Computed values

Compound  Space group  System  measured  Method  Remark  Result
WTiO4  Imm2  -  -  SCAN+rVV10  -  density of states within about 0.2 eV of the Fermi energy 0.280 states/eV per atom
HfAu4  I4/m  -  -  DFT (r2SCAN)  -  density of states within about 0.2 eV of the Fermi energy 0.252 states/eV per atom
BaSrZnAl  R3m  -  -  DFT-PBEsol  -  density of states within about 0.2 eV of the Fermi energy 1.132 states/eV per atom; mean magnitude of the group velocity on the Fermi surface 2.295 10⁵ m/s; G_H 8.59 GPa; Young's modulus (Voigt–Reuss–Hill average) 21.99 GPa; c11 38.36 GPa; c12 4.68 GPa
HfCo5  Cmmm  -  -  DFT (LDA)  -  density of states within about 0.2 eV of the Fermi energy 1.005 states/eV per atom; spin polarization P close to the Fermi level -42.78 %; largest single-site spin moment (m_max) 1.265 μB
ordered Nb0.5Ta0.5Mo2  Cmmm  -  -  DFT (LDA)  -  density of states within about 0.2 eV of the Fermi energy 0.452 states/eV per atom
PdCoIn2  Fm-3m  -  -  PBEsol+SOC  -  density of states within about 0.2 eV of the Fermi energy 0.679 states/eV per atom; largest single-site spin moment (m_max) 0.873 μB; largest magnitude of the atomic orbital moment μ_L 0.095 μB
AgAuSn8  C222  -2% isotropic strain within the (100) plane  -  BEEF-vdW  doubtful: it relaxed to a cell whose proportions differ from the given one's by over 8%  density of states within about 0.2 eV of the Fermi energy 0.505 states/eV per atom; ΔE vs. the undeformed cell 3.436 meV per atom; half-trace of the in-plane stress tensor (compression negative) -0.873 GPa
Pt2NiZn  Cmmm  -  -  DFT (r2SCAN)  -  density of states within about 0.2 eV of the Fermi energy 0.888 states/eV per atom; mean magnitude of the group velocity on the Fermi surface 3.662 10⁵ m/s; direction-averaged Drude plasma frequency 5.869 eV; product of resistivity and electron mean free path, averaged over directions 6.883 10⁻¹⁶ Ω m²
hafnium digermanide  P6_222  in the TaGe2 lattice  -  r2SCAN+SOC  -  density of states within about 0.2 eV of the Fermi energy 0.326 states/eV per atom
Mg4IrPtIn2  P-6m2  -  -  r2SCAN+SOC  -  density of states within about 0.2 eV of the Fermi energy 0.502 states/eV per atom
VCuZn6  P4/mmm  -  -  hybrid DFT (HSE06)  -  density of states within about 0.2 eV of the Fermi energy 0.304 states/eV per atom; G_H 54.34 GPa; Young's modulus (Voigt–Reuss–Hill average) 139.0 GPa; c11 190.5 GPa; c12 38.94 GPa; c13 86.79 GPa
Sr2Ag  Pnnm  under 4 GPa  -  LDA (VWN)  -  density of states within about 0.2 eV of the Fermi energy 0.717 states/eV per atom
La4Mg3Ga  R-3m  under 2 GPa  -  r2SCAN+SOC  -  density of states within about 0.2 eV of the Fermi energy 0.978 states/eV per atom
Sc3ZnN  Pm-3m  -  -  DFT-PBEsol  doubtful: the average over energy may be far from the value at the Fermi level itself, and can even change the other way  density of states within about 0.2 eV of the Fermi energy 1.148 states/eV per atom
Co2FeSi  Fm-3m  -1.2% uniaxial strain along [001]  unstrained Co2FeSi (L2_1 full Heusler, Fm-3m): ordered moment 2.6 μB (for Fe, 300 K, XMCD at L2)  DFT-PBEsol  -  density of states within about 0.2 eV of the Fermi energy 1.177 states/eV per atom; mean magnitude of the group velocity on the Fermi surface 2.149 10⁵ m/s; spin polarization P close to the Fermi level -68.54 %; largest single-site spin moment (m_max) 2.714 μB; ΔE vs. the undeformed cell 0.825 meV per atom; tension-positive uniaxial stress -1.530 GPa
Sr2Ir3Cu  R-3m  -  -  DFT (r2SCAN)  -  density of states within about 0.2 eV of the Fermi energy 0.982 states/eV per atom; direction-averaged Drude plasma frequency 3.494 eV; ω_p (basal plane) 4.108 eV; ω_p ∥ c 1.697 eV; product of resistivity and electron mean free path, averaged over directions 13.48 10⁻¹⁶ Ω m²; ρλ perpendicular to the c-axis 10.23 10⁻¹⁶ Ω m²
CaCuSi3  I4mm  -  -  DFT (LDA)  -  density of states within about 0.2 eV of the Fermi energy 0.205 states/eV per atom
LaYPS  R3m  -  -  rMS-RPBEl  -  density of states within about 0.2 eV of the Fermi energy 0.343 states/eV per atom; mean magnitude of the group velocity on the Fermi surface 6.824 10⁵ m/s
Sr2CaZn  P4mm  -  -  hybrid DFT (HSE06)  -  density of states within about 0.2 eV of the Fermi energy 0.988 states/eV per atom; mean magnitude of the group velocity on the Fermi surface 2.700 10⁵ m/s
TaSn  I4/mmm  -  -  DFT (r2SCAN)  -  density of states within about 0.2 eV of the Fermi energy 0.707 states/eV per atom; mean magnitude of the group velocity on the Fermi surface 3.942 10⁵ m/s; direction-averaged Drude plasma frequency 4.003 eV; ω_p (basal plane) 4.507 eV; ω_p ∥ c 2.729 eV; product of resistivity and electron mean free path, averaged over directions 14.73 10⁻¹⁶ Ω m²
Ti3Ge4Si2  C222  -  -  DFT-PBEsol  -  density of states within about 0.2 eV of the Fermi energy 0.440 states/eV per atom; G_H 107.3 GPa; Young's modulus (Voigt–Reuss–Hill average) 255.0 GPa; VRH Poisson's ratio 0.189; polycrystalline longitudinal sound velocity 6.788 km/s; aggregate shear-wave velocity V_S 4.206 km/s
WRh5  P-62m  -  -  hybrid DFT (HSE06)  -  density of states within about 0.2 eV of the Fermi energy 0.687 states/eV per atom
L12 Fe3Ga  Pm-3m  strained +4.5% in shear between [001] and [110]  unstrained Fe3Ga (Fm-3m): ordered moment 1.7 μB (for Fe)  DFT (r2SCAN)  -  density of states within about 0.2 eV of the Fermi energy 0.412 states/eV per atom; mean magnitude of the group velocity on the Fermi surface 3.483 10⁵ m/s; spin polarization P close to the Fermi level -42.09 %; largest single-site spin moment (m_max) 2.601 μB; ΔE vs. the undeformed cell 10.02 meV per atom; shear stress τ 5.849 GPa
TiCu2Al  P6_3/mmc  -  -  LDA (VWN)  -  density of states within about 0.2 eV of the Fermi energy 0.449 states/eV per atom